DFT results

When cubic HfO₂ is calculated with PET-OMat-S (machine-learned potential), the volume is 10.9 Å³ per atom. Measurements on it find a volume of 11.15 Å³/atom (diffraction).

We ran vdW-DF2 on NiAs-type NbS (P6₃/mmc) (remark: doubtful: it relaxed to a cell whose proportions differ from the given one's by over 8%) and found that its volume is 17.5 Å³ per atom. Experimentally, it has a volume of 15.42 Å³/atom (diffraction).